- orthorhombic Cs2SiAs2 (space group No. 72): r2SCAN+rVV10 density 4.22 g/cm³, energy above competing phases -111 meV/atom, cohesive energy 3.12 eV/atom
- monoclinic BiAgBr4 (space group No. 13): r2SCAN+rVV10 formation energy -0.67 eV/atom
- rhombohedral rubidium tin bromide (RbSnBr3) (space group No. 161): r2SCAN+rVV10 with independent particles and HSE06's gap, at 589 nm birefringence at 589 nm, if that lies below the direct gap 0.119, refractive index at 589 nm, if that lies below the direct gap 2.26
- cubic Nb2SrKO6 (space group No. 225): r²SCAN width of the clear window above the lowest plasmon 2.32 eV, width of the hyperbolic range of photon energy 0.00 eV, chroma C* 27, lightness L* 18, redness a* 8, yellowness b* -26
- YbPtSn (space group P-62m): linear response in PBEsol electron-phonon coupling λ 0.24
- orthorhombic GaIrBa2 (space group No. 38): r²SCAN volume 32.4 Å³/atom
- SmOCl (space group R-3m): r2SCAN+rVV10 volume 20.4 Å³/atom; vs experimental value: SmOCl (P4/nmm): volume 17.76 Å³/atom (diffraction)
- orthorhombic AuRbS (space group No. 63): vdW-DF-cx calculated band gap 1.94 eV
- rhombohedral PbNa2TeO6 (space group No. 148): HSE net magnetic moment 0.00 μB/atom
- geikielite (MgTiO3) (space group R-3): HSE calculated least direct gap 5.33 eV; vs experimental value: band gap 3.7 eV (298 K)
- tetragonal ordered Sr0.5Ca0.5CuO2 (space group No. 139): vdW-DF-cx density 5.36 g/cm³, energy above competing phases 24 meV/atom, states at Fermi level 0.17 per eV per atom
- Th2PtC2 (space group I4/mmm): r²SCAN net magnetic moment 0.00 μB/atom